Simulation summary

| Formula | Symmetry | Functional | Enthalpy of formation [eV/atom] | experiment |
|---|---|---|---|---|
| Na2S2O6 | P321, #150 | r²SCAN | -1.7 | Na2S2O6 (phase not stated): formation enthalpy = -399.9 kcal/mol (298 K) |
| ScV4C5 | R-3m, #166 | PBEsol | -0.5 | - |
| TiTa2C2 | R-3m, #166 | r²SCAN | -0.9 | - |
| AgPbMgF7 | Imma | r²SCAN | -2.4 | - |
| Sc2Cu4As5 | I4/mmm, #139 | r2SCAN+rVV10 | -0.6 | - |
| GeSiCl | P-3m1, #164 | r2SCAN+rVV10 | -0.6 | - |
| In4GeSiS4 | P-3m1 | HSE06 | -0.5 | - |
| NaBa2AuO4 | P4/mmm, #123 | r²SCAN | -2.0 | - |
| Hg2Zn2(SO4)3 | Cmcm, #63 | r2SCAN+rVV10 | -1.4 | - |
| NaAsF6 | P312, #149 | r²SCAN | -2.6 | - |
| orthorhombic GeS | Pnma | HSE06 | -0.2 | formation enthalpy = -69 kJ/mol, or -0.358 eV/atom (orthorhombic) |
| PON | P1, #1 | r²SCAN | -1.3 | PON (alloy, I-42d): formation enthalpy = -1.284 eV/atom (298 K, high-temperature solution calorimetry in sodium molybdate melt) |